First-principles data

| Compound | Space group | Case | Method | Remark | Result | experiment |
|---|---|---|---|---|---|---|
| TlSe-type TlInS2 | I4/mcm | +3% shear strain between [001] and [100] | r2SCAN | without LO-TO splitting | highest-frequency Γ mode without LO–TO splitting 337 cm⁻¹ | - |
| CsCl-type ZrRu | - | (001) biaxial strain, ε = -1.2% | LDA | - | calculated energy band gap 0.00 eV | - |
| MnCo4Ni3 | P-4m2 | - | PBEsol | - | N(E) within ~0.2 eV of E_F 1.187 states/eV per atom; near-E_F spin polarization -28.50 %; largest single-site spin moment (m_max) 2.682 μ_B | - |
| BiSbGa₂Te₆ | - | nanosheet, isotropic in-plane strain of +6% | LDA | doubtful | electron affinity χ 4.94 eV | - |
| MoSSe | No. 186 | - | MACE-MPA-0+D3(BJ) (machine-learned potential) | - | softest optical mode frequency at q = 0 (negative if unstable) 22.67 cm⁻¹ | - |
| rock-salt NbC | Fm-3m | - | r2SCAN | - | cell parameter a 4.481 Å; calculated density 7.744 g cm⁻³; average nearest-neighbor distance 2.241 Å | a = 4.44 Å (NaCl type), density 7780 kg/m³ (298 K) |
| W7Mo | P-4m2 | +3% uniaxial strain along [110] | optB88-vdW | - | N(E) within ~0.2 eV of E_F 0.367 states/eV per atom | - |
| K₂PbHfO₄ | No. 164 | - | MACE-MPA-0 (machine-learned potential) | without LO-TO splitting | highest-frequency Γ mode without LO–TO splitting 418 cm⁻¹ | - |
| Mg₂TiGeO₆ | No. 146 | under biaxial strain of +1.6% in the (0001) plane, other dimensions fixed | PBE | - | electron band mass 1.28 m_e | - |
| Zr3Ge3N8 | C2 | +1% biaxial strain in the (100) plane | r2SCAN | - | volume per atom 12.9 Å^3/atom | - |
| Na3As-type Rb₃As | No. 194 | (0001) biaxial strain, ε = -2% | PBE+D4 | - | volume per atom 43.4 Å^3/atom | - |
| Ru₃Rh₂Al₅ | No. 123 | (100) biaxial strain, ε = -2% | SevenNet-0 (machine-learned potential) | - | energy difference ΔE with respect to the unstrained lattice 7.814 meV/atom; average in-plane normal stress (+ tensile, − compressive) -4.327 GPa | - |
| FeRhNi₂ | No. 156 | - | RPBE | - | N(E) within ~0.2 eV of E_F 1.460 states/eV per atom; average v_F 2.185 10⁵ m/s; near-E_F spin polarization -51.02 %; largest single-site spin moment (m_max) 2.789 μ_B | - |
| hcp Cu | - | under biaxial strain of +2% in the (0001) plane, other dimensions fixed | PBEsol | - | average nearest-neighbor distance 2.549 Å; min. Cu–1NN distance 2.549 Å; d_max from Cu to its first coordination shell 2.564 Å | - |
| ordered Ge₀.₁₂₅Si₀.₈₇₅ | No. 38 | - | PBEsol | without LO-TO splitting | highest-frequency Γ mode without LO–TO splitting 501 cm⁻¹ | - |
| 2H-CdI2 | P-3m1 | - | r2SCAN+rVV10 | - | volume per atom 35.9 Å^3/atom | CdI2 (P3m1): volume 35.45 Å³/atom (diffraction) |
| HgZnSe2 | R3m | +2% biaxial strain in the (0001) plane, other dimensions held | PET-OMat-S (machine-learned potential) | without LO-TO splitting | highest-frequency Γ mode without LO–TO splitting 186 cm⁻¹ | - |
| BaAlS₂F | No. 123 | - | PET-MAD-S 1.6 (machine-learned potential) | - | bulk elastic modulus 82 GPa | - |
| V₃GeSe₈ | - | nanosheet, isotropic in-plane strain of +4.8% | PBE | - | N(E) within ~0.2 eV of E_F 0.644 states/eV per atom; near-E_F spin polarization 22.16 %; largest single-site spin moment (m_max) 0.921 μ_B; energy difference ΔE with respect to the unstrained lattice 33.45 meV/atom; mean normal membrane stress (tension positive) 2.862 N/m | - |
| NaLiAs₂Se₄ | No. 8 | ε_[010] = -2%, uniaxial | PET-OMAD-S (machine-learned potential) | - | energy difference ΔE with respect to the unstrained lattice 2.544 meV/atom; uniaxial stress (tension positive) -1.826 GPa | - |
| In4As3Sb | Amm2 | - | PBE | - | E_form -0.20 eV/atom | - |
| AuAlSe₂ | No. 31 | - | GW (G0W0 from PBEsol) | doubtful: the k-points may have missed a band edge, or a crossing of bands | calculated energy band gap 0.88 eV | - |
| Rb₂KAsF₆ | No. 225 | shear strain of +1.5% between the [001] and [110] directions | PBEsol | doubtful: the k-points may have missed a band edge, or a crossing of bands | electron band mass 1.60 m_e | - |
| In₂TeP | No. 166 | - | LAK | doubtful: it includes the strain energy of another functional's geometry | E_form -0.21 eV/atom | - |